[DFT-PBEsol] cubic perovskite PTO: volume = 12.0 Å³ per atom [lab value: PbTiO3 (P4mm): volume 12.63 Å³/atom (diffraction)]
[DFT-PBE] Ni3GeSi2 (space group Pmm2, no. 25), +1% biaxial strain in the (001) plane: density of states within about 0.4 eV of the Fermi level = 0.309 states/eV per atom, energy relative to the unstrained cell = 2.126 meV/atom, mean in-plane stress, positive in tension = 2.779 GPa
[DFT-PBE] HfMoRu2N2 (space group P4mm, no. 99): volume = 12.8 Å³ per atom
[DFT-PBEsol] ScPb2PTe6 (space group Fm-3m): density of states within about 0.2 eV of the Fermi level = 0.431 states/eV per atom
[PBE0] In2SbAs (space group I-42m): computed band gap = 0.00 eV [lab value: InAs0.50Sb0.50 (alloy, zinc blende, F-43m): band gap 0.11 eV (film, 5 K, magneto-infrared transmission)]
[DFT (LDA)] La6ZnAlC2 (space group P4/mmm, no. 123), on the lattice of La6ZnInC2: density of states within about 0.2 eV of the Fermi level = 1.083 states/eV per atom
[DFT-PBE] HfCo2 (space group Fd-3m, no. 227) (remark: doubtful: it includes the strain energy of another functional's geometry): formation energy = -0.35 eV per atom [lab value: formation enthalpy -118 kJ/mol (by direct synthesis calorimetry)]
[PET-MAD-S 1.6 (machine-learned potential)] Cu3Se2 (space group Cmm2, no. 35), -3.6% biaxial strain in the (001) plane: energy relative to the unstrained cell = 11.11 meV/atom, mean in-plane stress, positive in tension = -2.810 GPa